Simulation summary

A neutral Hf vacancy (site 1 of 2) in Hf2ZrVSe8 (P2/m) (24-atom cell) was studied in r2SCAN+D3(BJ), where its avg. 1NN radial relaxation around the defect (+ outward, − inward) equals -0.066 Å and its maximum displacement of a host atom from its unrelaxed position equals 0.153 Å.

Within HSE06, neutral interstitial hydrogen (H(i)) in Ge3C2 (Imm2) (30-atom simulation cell) is found to have an average DOS within approximately ±0.4 eV of the Fermi level of 0.058 states/eV per atom.

A two-dimensional structure of SnBiSbTe4 (P2/m) (2 layers thick) was studied in LAK, where its E_vac − E_VBM equals 4.71 eV.

PtCu2Al (I-4m2) was studied in SevenNet-l3i5 (machine-learned potential), where its mean atomic volume equals 13.4 A^3/atom.

A neutral Tl vacancy in TlZnCl3 (C2/m) (30-atom cell) was studied in LDA (remark: doubtful: the moment doesn't fit the electron count, so bands are partly filled on this k-mesh), where its cell spin magnetic moment equals 0.867 μ_B and its maximum spin magnetic moment on a single atom equals 0.217 μ_B.

An oxygen substitutional on nitrogen (O(N)) (next to 1 Si) in HfGe4SiN8 (R3m) (1 of 32 replaced) was studied in PBEsol, where its computed largest energy gap near the Fermi level equals 1.309 eV and its computed HOMO-LUMO gap equals 0.000 eV.

Within HSE06, ScIn3GaN5 (Imm2) is found to have a computed min. direct gap of 1.412 eV and a reciprocal of the direction-averaged inverse hole effective mass of 0.684 m0.

Measurements on Sr2CuO3 (Immm) find a = 12.709, b = 3.914, c = 3.499 Å (orthorhombic, linear Cu-O chains, powder X-ray diffraction, on the paper's own axes). Sr2CuO3 (Immm) was studied in r2SCAN, where its lattice constant a equals 3.516 Å, its lattice constant b equals 3.934 Å, its cell length c equals 12.62 Å, its ρ equals 5.455 g cm⁻³, its nearest-neighbor distance averaged over all atoms equals 2.138 Å and its mean O NN distance equals 1.953 Å.

Within PBEsol, a neutral molybdenum vacancy defect (v(Mo)) (site 4 of 4) in TaWMo4P6 (P1) (36-atom supercell, elemental reference states) is found to have a formation energy of 2.21 eV.

Within AM05, a sulfur substitutional on chlorine (S(Cl)) in Cs2AgAuCl2Br4 (I4/mmm) (1 of 8 replaced) (remark: doubtful: it includes the strain energy of another functional's geometry) is found to have a substitutional energy of 2.47 eV.

Within PBEsol, TaPd7 (C2/m) is found to have an average DOS within approximately ±0.4 eV of the Fermi level of 0.629 states/eV per atom.

Within PET-OMat-S+D3(BJ) (machine-learned potential), S substituting for Se in Cd2SeTe (Pmc21) (1 in 8) is found to have a substitutional energy of -0.21 eV.

A tin substitutional on indium (Sn(In)) in La2ScInO6 (P21/c) (1 of 4 replaced) was studied in WC, where its computed largest energy gap near the Fermi level equals 3.069 eV and its computed HOMO-LUMO gap equals 0.000 eV.

A strontium substitutional on lutetium (Sr(Lu)) in fergusonite LuNbO4 (C2/c) (1 of 4 replaced) was studied in r2SCAN, where its lattice constant a equals 7.471 Å, its lattice constant b equals 10.96 Å, its cell length c equals 5.264 Å, its avg. dopant–NN distance (8 neighbors) equals 2.499 Å and its relative change in mean atomic volume equals 4.269 %.

Within HSE06, the (10-10) surface of CaIr2RhAl4 (R-3m) (3.6 Å film) (remark: doubtful) is found to have an average DOS within approximately ±0.2 eV of the Fermi level of 0.320 states/eV per atom.

Within HSE06, a zirconium substitutional on hafnium (Zr(Hf)) in ScHfCoZn (P4mm) (Zr doping level: 25%) is found to have an average DOS within approximately ±0.4 eV of the Fermi level of 0.459 states/eV per atom and a spin polarization around the Fermi energy of 12.91 %.